PBE+U run on Li₆Fe₅CoO₁₂ (#12) finished: max. atomic spin moment m_s = 4.280 Bohr magnetons
GGA-PBEsol run on cubic spinel MgV₂O₄ (remark: not the ground state) finished: max. atomic spin moment m_s = 1.484 Bohr magnetons [lab value: ordered moment 0.47 μB (for V, the component along c, at a low temperature, by neutron diffraction, on a single crystal)]